Within DFT (PBE), WNbS2Te2 [P3m1] (+0.5% uniaxial strain parallel to [1-100]) is found to have a density of electronic states g(E) within roughly 0.2 eV on either side of the Fermi level of 0.630 states/eV per atom.
Within DFT (PBE), RuNi3Ge2Si2 [Pm] (-3% biaxial strain in the (001) plane, other dimensions held) is found to have a density of electronic states g(E) within roughly 0.2 eV on either side of the Fermi level of 0.249 states/eV per atom, a strain energy Es of 30.06 meV per atom and a mean in-plane stress σ∥ (positive = tensile) of -12.91 GPa.
NbC (niobium(IV) carbide) [P63/mmc] was studied in DFT-LDA, where its density of electronic states g(E) within roughly 0.2 eV on either side of the Fermi level equals 0.456 states/eV per atom.
In3GaSe4 [Cmmm] (+3% uniaxial strain along [001]) was studied in DFT (r2SCAN), where its density of electronic states g(E) within roughly 0.2 eV on either side of the Fermi level equals 0.356 states/eV per atom and its uniaxial tensile stress (negative in compression) equals 1.227 GPa.
Within DFT (PBE), In4P3N [P-43m] (remark: doubtful) is found to have a density of electronic states g(E) within roughly 0.2 eV on either side of the Fermi level of 0.031 states/eV per atom.
Within DFT (r2SCAN), intermetallic WTaIr2Co4 [Amm2] is found to have a density of electronic states g(E) within roughly 0.2 eV on either side of the Fermi level of 0.383 states/eV per atom, a spin polarization ratio near the Fermi energy of -18.51 % and a max. atomic spin moment ms of 1.131 μ_B.
Within WC, Rh (metallic rhodium) [Fm-3m] is found to have a density of electronic states g(E) within roughly 0.2 eV on either side of the Fermi level of 1.398 states/eV per atom, an average Fermi velocity of 5.795 10⁵ m/s, a ħω_p (directional average) of 9.838 eV and a mean ρ0 × λ over crystal directions of 3.301 10⁻¹⁶ Ω m². Measurements on it find a plasma energy of 4.16 eV (from infrared Drude fit, optical). Measurements on Rh (Fm-3m) find a product of resistivity and mean free path of 4.5 10⁻¹⁶ Ω m² (film, by Fuchs' model, Fuchs-Sondheimer fit of resistivity against thickness).
Within DFT (PBEsol), intermetallic IrCuAl [P3m1] is found to have a density of electronic states g(E) within roughly 0.2 eV on either side of the Fermi level of 0.440 states/eV per atom and an average Fermi velocity of 5.581 10⁵ m/s.
TiAl (titanium aluminide) [P-6m2] (-1% isotropic strain within the (0001) plane) was studied in DFT-LDA, where its density of electronic states g(E) within roughly 0.2 eV on either side of the Fermi level equals 1.129 states/eV per atom, its average Fermi velocity equals 3.127 10⁵ m/s and its mean in-plane stress σ∥ (positive = tensile) equals -2.292 GPa.
Within rVV10, ordered Sn0.5Ge0.5 [P63mc] (remark: doubtful) is found to have a density of electronic states g(E) within roughly 0.2 eV on either side of the Fermi level of 0.049 states/eV per atom.
ordered Sn0.1Ge0.9 [Imm2] (+1.6% uniaxial strain parallel to [001]) was studied in GFN1-xTB (tight binding), where its density of electronic states g(E) within roughly 0.2 eV on either side of the Fermi level equals 0.030 states/eV per atom, its strain energy Es equals 1.279 meV per atom and its uniaxial tensile stress (negative in compression) equals 1.040 GPa.
Within DFT (r2SCAN), SrScB4C4 [P4/m] (-2% uniaxial strain along [110]) is found to have a density of electronic states g(E) within roughly 0.2 eV on either side of the Fermi level of 0.096 states/eV per atom.
TiSc4N4P [Cm] was studied in DFT (PBEsol), where its density of electronic states g(E) within roughly 0.2 eV on either side of the Fermi level equals 0.203 states/eV per atom.
ZrMoRu2N2 [P4mm] (at 4 GPa) was studied in DFT-LDA, where its density of electronic states g(E) within roughly 0.2 eV on either side of the Fermi level equals 0.765 states/eV per atom.
Within PBEsol+D3(BJ), ZnNa2SiSe4 [P-3m1] (remark: doubtful) is found to have a density of electronic states g(E) within roughly 0.2 eV on either side of the Fermi level of 0.456 states/eV per atom.
Within revPBE, rock-salt zirconium mononitride [Fm-3m] (under uniaxial strain of +1.5% in the [001] direction, other dimensions fixed) is found to have a density of electronic states g(E) within roughly 0.2 eV on either side of the Fermi level of 0.350 states/eV per atom, an average Fermi velocity of 9.743 10⁵ m/s, a strain energy Es of 4.085 meV per atom and a uniaxial tensile stress (negative in compression) of 6.973 GPa.
Cu2RhPt [P3m1] was studied in DFT (PBEsol), where its density of electronic states g(E) within roughly 0.2 eV on either side of the Fermi level equals 1.017 states/eV per atom, its spin polarization ratio near the Fermi energy equals -7.79 % and its max. atomic spin moment ms equals 0.327 μ_B.
Within DFT (r2SCAN), TiNbSi4 [F222] is found to have a density of electronic states g(E) within roughly 0.2 eV on either side of the Fermi level of 0.241 states/eV per atom.
intermetallic Ni3Pd3Sn2 [Pmm2] (at the lattice parameters of Ni3Cu3Sn2) was studied in DFT (r2SCAN), where its density of electronic states g(E) within roughly 0.2 eV on either side of the Fermi level equals 0.451 states/eV per atom.
HfWO5 [Pm] (-3% biaxial strain in the (010) plane) was studied in DFT (PBE) (remark: doubtful), where its density of electronic states g(E) within roughly 0.2 eV on either side of the Fermi level equals 0.064 states/eV per atom.
Within DFT (PBE), TiN (titanium mononitride) [Fm-3m] (at the lattice parameters of TiC) is found to have a density of electronic states g(E) within roughly 0.2 eV on either side of the Fermi level of 0.466 states/eV per atom and an average Fermi velocity of 6.537 10⁵ m/s.
Within DFT-LDA, intermetallic NaZn2 [P6/mmm] (at a pressure of 4 GPa) is found to have a density of electronic states g(E) within roughly 0.2 eV on either side of the Fermi level of 0.289 states/eV per atom.
NiFe2 [P-3m1] was studied in DFT (PBEsol), where its density of electronic states g(E) within roughly 0.2 eV on either side of the Fermi level equals 1.026 states/eV per atom, its average Fermi velocity equals 2.866 10⁵ m/s, its spin polarization ratio near the Fermi energy equals -38.40 % and its max. atomic spin moment ms equals 2.444 μ_B.
intermetallic AuAg3In3Ga [Amm2] (-3% isotropic strain within the (010) plane) was studied in PW91, where its density of electronic states g(E) within roughly 0.2 eV on either side of the Fermi level equals 0.351 states/eV per atom.